Computed values

According to r²SCAN, S substituting for N (site 4 of 4) in alpha-Si3N4 (space group P31c) (1 in 16) has a theoretical widest DOS gap near the Fermi level EF of 4.477 eV and a theoretical highest occupied to lowest unoccupied eigenvalue gap of 0.000 eV. In the lab, undoped Si3N4 (P31c) shows an optical gap of 5.6 eV (powder, diffuse reflectance edge). At the HSE06@PBE level, rhombohedral ZnBi2SnO6 (space group R3) shows a theoretical widest DOS gap near the Fermi level EF of 4.255 eV and a theoretical highest occupied to lowest unoccupied eigenvalue gap of 4.255 eV. At the HSE06@PBE level, Zn2SSe (space group P-4m2) shows a theoretical widest DOS gap near the Fermi level EF of 2.668 eV and a theoretical highest occupied to lowest unoccupied eigenvalue gap of 2.668 eV. According to PBE+D3(BJ), rhombohedral B6P (space group R-3m) has a theoretical widest DOS gap near the Fermi level EF of 2.494 eV and a theoretical highest occupied to lowest unoccupied eigenvalue gap of 2.494 eV. When it is measured, the band gap is 3.3 eV (boron carbide type, 300 K, indirect, E perpendicular to c, optical absorption). At the GGA-PBEsol level, LiLa4AuO8 (space group Cmmm) shows a theoretical widest DOS gap near the Fermi level EF of 1.746 eV and a theoretical highest occupied to lowest unoccupied eigenvalue gap of 1.746 eV. According to GGA-PBEsol, neutral Cu at an interstitial site (Cu(i)) in rocksalt TlCl (space group Fm-3m) (32-atom cell) has a theoretical widest DOS gap near the Fermi level EF of 1.763 eV and a theoretical highest occupied to lowest unoccupied eigenvalue gap of 0.000 eV. As measured, undoped TlCl (cubic, Pm-3m) has a band gap of 3.2 eV. According to HSE, cubic ordered Ba0.5Sr0.5Hf0.5Ti0.5O3 (space group F-43m) has a theoretical widest DOS gap near the Fermi level EF of 3.971 eV and a theoretical highest occupied to lowest unoccupied eigenvalue gap of 3.971 eV. According to GGA-PBEsol, monoclinic ordered Ga0.25Al0.75P0.75As0.25 (space group Cm) (under -1% of biaxial strain in the (001) plane (on the ordered crystal's own axes)) has a theoretical widest DOS gap near the Fermi level EF of 1.221 eV and a theoretical highest occupied to lowest unoccupied eigenvalue gap of 1.221 eV. According to GGA-PBEsol, orthorhombic HfSiO4 (space group Cmmm) has a theoretical widest DOS gap near the Fermi level EF of 1.768 eV and a theoretical highest occupied to lowest unoccupied eigenvalue gap of 1.768 eV. In experiments on HfSiO4 (amorphous), the band gap is 6.0 eV. At the HSE06@PBE level, substitutional Se on the S site (SeS) in cubic CsRbSCl6 (space group F-43m) (1 in 4) shows a theoretical widest DOS gap near the Fermi level EF of 3.092 eV and a theoretical highest occupied to lowest unoccupied eigenvalue gap of 3.092 eV. According to B3LYP, substitutional Se on the As site (SeAs) (site 3 of 3) in triclinic ordered AlAs0.5Sb0.5 (space group P1) (1 in 6) has a theoretical widest DOS gap near the Fermi level EF of 0.726 eV and a theoretical highest occupied to lowest unoccupied eigenvalue gap of 0.000 eV. At the GGA-PBE level, orthorhombic LiAl5O8 (space group Pmna) shows a theoretical widest DOS gap near the Fermi level EF of 5.002 eV and a theoretical highest occupied to lowest unoccupied eigenvalue gap of 5.002 eV.